First-principles data

HISS run on CuAu-I-type PtMn finished: volume = 15.4 Å^3/atom; vs measured: volume = 14.66 Å³/atom (diffraction)
PBEsol run on Al₅PtNi₂ (space group I4/mmm) finished: E_form = -0.58 eV/atom
PET-OMAD-S+D3(BJ) (machine-learned potential) run on ordered In₀.₈Al₀.₂P₀.₈As₀.₂ (space group R3m), +2% equibiaxial strain in (112̄0), other strain components zero finished: energy difference ΔE with respect to the unstrained lattice = 9.780 meV/atom, mean biaxial stress (tension positive) = 3.072 GPa
PBEsol run on FeCo₂Pd (space group P4/mmm) finished: density = 9.859 g/cc, mean distance to the closest neighbouring atom = 2.553 Å, a-axis lattice constant = 3.610 Å, unit-cell edge length c = 3.619 Å, average distance from the Pd site to its 12 nearest neighbors = 2.555 Å
MACE-MPA-0 (machine-learned potential) run on AlNi6Ga (space group P4/mmm) finished: volume = 11.4 Å^3/atom
PET-MAD-S 1.6+D3(BJ) (machine-learned potential) run on C₄H₄TlI₃N₂ (space group P1̄) finished: volume = 20.8 Å^3/atom
PBEsol run on LiYTi₂O₆ (space group R3) finished: volume = 10.8 Å^3/atom
WC run on strontium chromate (space group Pnma) (remark: doubtful: it includes the strain energy of another functional's geometry) finished: E_form = -2.39 eV/atom; vs measured: SrCrO4 (monoclinic, P21/c): formation enthalpy = -1435 kJ/mol, or -2.479 eV/atom